First-principles data

At the DFT (LDA) level, CoPtNi intermetallic (Imm2, No. 44) shows a magnetic moment of 0.91 Bohr magnetons per atom.
At the LAK level, Re1 S1 Se1 (F-43m, No. 216) shows a directional harmonic mean hole mass ⟨1/m_h*⟩⁻¹ of 0.551 m_e.
At the DFT-r2SCAN level, Ga7 N1 Sb6 (I-4m2, No. 119) shows a near-Fermi-level density of states (DOS, window half-width ≈ 0.4 eV) of 0.101 states/eV per atom.
According to optB86b-vdW, Ba2 Pb1 S1 Se3 Sn1 (Pm, No. 6) has an electron effective mass m* of 0.25 m_e.
At the DFT-r2SCAN level, A15 trimolybdenum silicide (Pm-3n, No. 223) (at the lattice parameters of Ti3Si) (remark: without LO-TO splitting) shows a top zone-centre optical mode of 298 cm^-1.
At the DFT-HSE06 level, high-pressure clinoenstatite (magnesium metasilicate) (C2/c, No. 15) (under 4 GPa pressure) shows a computed minimum direct band gap of 6.954 eV. Experimentally, MgSiO3 (enstatite, Pbca) at ambient pressure has a band gap of 8.8 eV (300 K, normal-incidence specular reflectance).
According to DFT-PBEsol, the magnesium gold oxide MgAu2O4 (I41/a, No. 88) (remark: doubtful: the cell is unstable against strain in DFT) has an elastic modulus C11 of 228.0 GPa, an elastic modulus C12 of 66.21 GPa, an elastic modulus C13 of 60.22 GPa, an elastic modulus C33 of 160.3 GPa and an elastic modulus C44 of 48.85 GPa.
According to optB88-vdW, La6BiSe12 (R-3) has a near-Fermi-level density of states (DOS, window half-width ≈ 0.4 eV) of 0.394 states/eV per atom.
According to r²SCAN+D3(BJ), K2Li2SeTe (P4mm) (-2.4% uniaxial strain along [110]) (remark: without LO-TO splitting) has a top zone-centre optical mode of 366 cm^-1.
At the DFT-PBEsol level, cadmium monoxide (CdO) (I4/m, No. 87) (uniaxially strained by +3.6% along [100]) shows an atomic volume of 19.1 Å^3/atom. As measured, unstrained CdO (Fm-3m) has a volume of 12.94 Å³/atom (diffraction).
According to DFT-HSE06, Ag1 La1 O1 Se1 (P4/nmm, No. 129) (remark: doubtful: it includes the strain energy of another functional's geometry) has a formation energy from the elements of -2.15 eV/atom.
At the DFT-HSE06 level, Br2 Cl2 Ge1 Na2 (Cmmm, No. 65) (uniaxially strained by +1% along [010]) shows a computed minimum direct band gap of 3.878 eV.
According to DFT-HSE06, As2 B1 In2 Sb1 (Imm2, No. 44) has a computed minimum direct band gap of 0.720 eV.
According to HSEsol, the yttrium scandium oxide Y3ScO (Pm-3m, No. 221) has an atomic volume of 22.5 Å^3/atom.
According to DFT-HSE06, Ba2 H1 N2 (C2/c, No. 15) (-2% (001) biaxial strain) has a computed bandgap of 0.00 eV.
At the MACE-MPA-0 (machine-learned potential) level, B2 O6 Si1 Zn1 (R-3, No. 148) (remark: without LO-TO splitting) shows a top zone-centre optical mode of 1207 cm^-1.